First-principles data

Rb3Cl2Br (P-6m2) / GW (G₀W₀@LDA) / calculated energy band gap 6.80 eV
Al1 As1 Ga1 P1 (R3m), (11-20) plane strained biaxially by -1% / rSCAN / calculated E_g (direct) 1.789 eV
C4 Si3 V1 (P3m1) / PET-OMAD-S (machine-learned potential) / lowest ω_opt(Γ) (< 0 if imaginary) 76.39 cm⁻¹
lithium lanthanum ruthenium oxide (LiLaRu2O6) (P4/mmm), P = 20 GPa / LDA / density of states within about 0.2 eV of the Fermi energy 0.656 states/eV per atom
hafnium titanium vanadium oxide (HfTi2VO8) (Imm2) / HSE06 / largest single-site spin moment (m_max) 0.987 Bohr magnetons
lead bismuth vanadium oxide (Pb2BiVO6) (P4/mmm) / PBE+U (remark: not the ground state) / total magnetic moment per atom 0.10 Bohr magnetons per atom
InAlN2 (P3m1) / PBEsol / hole effective mass (harmonic mean over directions) 0.467 m_0
BaTiO3 (Amm2) / PBEsol (remark: doubtful) / lowest ω_opt(Γ) (< 0 if imaginary) -78.67 cm⁻¹
paraelectric LiNbO3, (0001) plane strained biaxially by -1.5% / mBJ / calculated energy band gap 3.45 eV [experiment: unstrained LiNbO3 (R3c): band gap = 4.0 eV (approximate)]
MgCu2VO4 (P-6m2) / PBE / length of lattice vector a 3.308 Å / length of lattice vector c 9.872 Å / density 4.727 g/cm³ / average nearest-neighbor distance 1.936 Å / shortest V–neighbor distance in the first coordination shell 1.875 Å / distance from V to its farthest first-shell neighbor 1.910 Å
CaLaFe2O6 (Fm-3m) / optB88-vdW / density of states within about 0.2 eV of the Fermi energy 0.366 states/eV per atom / spin polarisation in the vicinity of the Fermi level -56.00 % / largest single-site spin moment (m_max) 2.628 Bohr magnetons
spinel CdIn2O4 / PET-MAD-S 1.6 (machine-learned potential) / V/N 13.9 A^3/atom [experiment: volume = 13.75 Å³/atom (diffraction)]
magnesium zinc oxide (MgZnO2) (Pmn21) / revPBE+D3 / V/N 12.4 A^3/atom
Fe2Co3Pt (Cmmm), -3% biaxial strain in the (001) plane, other dimensions held / PBE / total magnetic moment per atom 1.80 Bohr magnetons per atom
cesium lithium cobalt fluoride (Cs2LiCoF6) (P-3m1) / r²SCAN / total magnetic moment per atom 0.40 Bohr magnetons per atom
cobalt nickel silicide (CoNi2Si6) (Immm), -2% strain applied along the [010] axis / r²SCAN / distance from Co to its farthest first-shell neighbor 2.302 Å / average transverse strain 0.752 %